GGA-PBEsol run on Na₄Ag₂BrCl₅ (Cmmm, orthorhombic) finished: K0 = 34 GPa
GGA-PBEsol run on KAlSiO₄ (I4̄, tetragonal) finished: harmonic average of the effective mass of holes over crystal directions = 2.500 mₑ, isotropic shear modulus μ (Hill approximation) = 17.88 GPa, Young's modulus E in the Hill approximation = 48.41 GPa, stiffness matrix element C11 = 117.8 GPa, stiffness matrix element C12 = 10.67 GPa
GGA-PBEsol run on Ti₂RhPtAl₂ (P6̄m2, hexagonal) finished: ΔEf = -0.85 eV/atom
PBEsol0 run on Ni2As2O7 (C2/m), at 15 GPa finished: V/N = 10.3 Å3/atom; vs measured: Ni2As2O7 (P1) at ambient pressure: volume = 11.44 Å³/atom (295 K, diffraction)
AM05 run on TiSi₃C₄ (R3m, rhombohedral) finished: ΔEf = -0.14 eV/atom
GGA-PBEsol run on PbB₂ZrS₃O₃ (P1, triclinic) (remark: doubtful) finished: harmonic average of the effective mass of holes over crystal directions = 1.370 mₑ
GGA-PBEsol run on HgBeZn₂S₂Se₂ (P2, monoclinic), sheared by +3% between the [001] and [010] axes finished: minimum optical phonon frequency ω_min at the Γ point (imaginary modes negative) = 47.00 cm^-1
rVV10 run on CeNI (P4/nmm) finished: V/N = 25.1 Å3/atom